First-principles data

With GFN1-xTB (tight binding), we obtain for Co₃PtSi₄ (R3) a compression modulus of 146 GPa.
Calculations on B2 MnPd (Pm3̄m) (under uniaxial strain of +2% in the [001] direction) with LDA (VWN) yield a net spin moment of 0.00 Bohr magnetons per atom.
With PET-MAD-S 1.6 (machine-learned potential), we obtain for B11 TiCu (at 15 GPa) an atomic volume of 12.8 Å3/atom. Experimentally, TiCu (P4/nmm) at ambient pressure has a volume of 14.22 Å³/atom (diffraction).
With PBEsol, we obtain for HfZr3N4 (C2/m) (-1.2% uniaxial strain along [100]) a density of states within about 0.4 eV of the Fermi energy of 0.307 states/eV per atom, an E_strain of 1.890 meV/atom and a uniaxial stress σ (positive in tension) of -4.607 GPa.
Calculations on chalcopyrite copper gallium selenide (I4̄2d) (at 2 GPa) with PBE yield a lowest q = 0 optical phonon frequency ν_opt (minus sign if imaginary) of 59.77 cm⁻¹.
Calculations on quaternary Heusler MnCoNiSn with rVV10 yield an atomic volume of 14.0 Å3/atom.
With rigid-ion Morse (force field), we obtain for SiZrO4 (I-4m2) (-3.6% biaxial strain in the (001) plane, other dimensions held) (remark: doubtful: it relaxed to a cell whose proportions differ from the given one's by over 8%) an E_strain of 59.00 meV/atom and an average in-plane stress (tensile positive) of -24.75 GPa.
With PBE, we obtain for ordered TiW₀.₅Mo₀.₅Si₂ (Pm) a density of states within about 0.2 eV of the Fermi energy of 0.553 states/eV per atom.
With MACE-MPA-0 (machine-learned potential), we obtain for La₃GdO₆ (P3m1) (remark: without LO-TO splitting) a highest Γ-point phonon frequency of 524 cm⁻¹.
Calculations on Hf₂TiMoSi₄ (Pmm2) with MACE-MPA-0 (machine-learned potential) (remark: without LO-TO splitting) yield a highest Γ-point phonon frequency of 326 cm⁻¹.
Calculations on BP (boron phosphide) (P6₃/mmc) with optB88-vdW yield a modulus of rigidity (Hill average) of 47.30 GPa, a Young's modulus (Voigt–Reuss–Hill average) of 116.2 GPa, a C11 of 398.2 GPa, a C12 of 103.7 GPa, a C13 of 0.01 GPa and a C33 of 30.82 GPa. When BP (F-43m) is measured, the shear modulus is 136 GPa and the Young's modulus is 324 GPa.
Calculations on hexagonal zinc telluride (P6₃mc) with LDA yield a modulus of rigidity (Hill average) of 25.78 GPa, a Young's modulus (Voigt–Reuss–Hill average) of 66.89 GPa, a C11 of 91.95 GPa, a C12 of 40.64 GPa and a C13 of 30.24 GPa. In experiments on ZnTe (F-43m), the shear modulus is 23.5 GPa and the Young's modulus is 61.1 GPa.
Calculations on SnMgSeTe (P3m1) with GLLB-SC yield a hole conductivity effective mass (directional harmonic mean) of 0.184 mₑ.
Calculations on cuprite-type argentous oxide (+0.8% biaxial strain parallel to (001)) with MACE-MPA-0+D3(BJ) (machine-learned potential) yield an atomic volume of 18.1 Å3/atom. Experimentally, unstrained Ag2O (Pn-3m) has a volume of 17.50 Å³/atom (diffraction).
Calculations on Ge₇C (P4̄3m) with GFN1-xTB (tight binding) yield a lowest q = 0 optical phonon frequency ν_opt (minus sign if imaginary) of 69.73 cm⁻¹.
With SevenNet-l3i5 (machine-learned potential), we obtain for a two-dimensional structure of TiSTe (under an in-plane biaxial strain of -2%) an E_strain of 4.802 meV/atom and a mean normal membrane stress (tension positive) of -1.050 N/m.
Calculations on ZrCl3 (P63/mcm) with PBE+D3(BJ) yield a unit cell dimension a of 6.299 Å, a lattice constant c of 5.996 Å, a ρ_calc of 3.185 g/cm³, a mean nearest-neighbor separation of 2.539 Å, a shortest Zr–neighbor distance in the first coordination shell of 2.539 Å and a longest Zr–neighbour distance in the first coordination sphere of 2.539 Å. Experiment gives it a = 6.36 Å (β-TiCl3 type, X-ray diffraction). Experiment gives ZrCl3 (phase not stated) a density of 3.05 g/cm³.
With PBEsol, we obtain for orthorhombic zinc silicon nitride (-3% [001] uniaxial strain, lateral dimensions fixed) an effective mass of electrons of 0.35 mₑ.
With PBE, we obtain for CrTiCN (R3m) (-3% biaxial strain parallel to (0001)) (remark: doubtful) a net spin moment of 0.22 Bohr magnetons per atom.
Calculations on In₆Te₇ (P2₁/m) (at 4 GPa) with PBEsol yield a longest In–neighbour distance in the first coordination sphere of 3.762 Å and a dilatation ΔV/V of -8.960 %.
Calculations on L11 NiCu (under uniaxial strain of -1.5% in the [0001] direction) with PBEsol yield a net spin moment of 0.02 Bohr magnetons per atom.
With r²SCAN, we obtain for Hf₃CN₂ (C2/m) (C2/m atomic arrangement with 44% mixed pairs) an atomic volume of 11.8 Å3/atom.
Calculations on Co₂GaSn (P4/mmm) (at 9 GPa) with PBE yield a dilatation ΔV/V of -5.353 %.
With PBE, we obtain for H2NiSeO5 (C2/c) a ρ_calc of 3.767 g/cm³, a mean nearest-neighbor separation of 1.494 Å, a unit cell dimension a of 6.957 Å, a lattice parameter b of 8.146 Å, a lattice constant c of 7.630 Å and a cell angle beta (conventional cell) of 116.4 deg. In the lab, it shows a density of 3.932 g/cm³ (298 K, X-ray density, X-ray powder diffraction).
With PBE, we obtain for a two-dimensional structure of ordered Hf₀.₅Ti₀.₅SeTe (uniaxially strained by +1.5% along a shortest lattice vector) an E_strain of 0.965 meV/atom and a σ2D (uniaxial, tensile positive) of 0.710 N/m.
With GLLB-SC, we obtain for ordered KTa₀.₅Nb₀.₅O₃ (Amm2) a calculated min. direct gap of 4.086 eV.
With r²SCAN, we obtain for ordered PbHf₀.₅Ti₀.₅O₃ (P4/mmm) an atomic volume of 13.2 Å3/atom.
With r²SCAN, we obtain for wurtzite InN (P63mc) a lowest q = 0 optical phonon frequency ν_opt (minus sign if imaginary) of 86.11 cm⁻¹.
Calculations on IrCoNi₂Al₄ (Pmmm) with PET-OMat-S (machine-learned potential) yield a compression modulus of 175 GPa.
With r²SCAN, we obtain for ordered Mg₀.₅Zn₀.₅O (Ama2) (remark: doubtful: it includes the strain energy of another functional's geometry) an E_f of -2.26 eV per atom.
With PBEsol, we obtain for MgGeNAs (P3m1) a ρ_calc of 4.312 g/cm³, a mean nearest-neighbor separation of 2.052 Å, a unit cell dimension a of 3.638 Å, a lattice constant c of 6.244 Å and an average of the 3 shortest interatomic distances from the As site of 2.417 Å.
With PBE+D3(BJ), we obtain for TaW₃Se₅Te₃ (Pm) (remark: doubtful: the average over energy may be far from the value at the Fermi level itself, and can even change the other way) a density of states within about 0.4 eV of the Fermi energy of 0.294 states/eV per atom.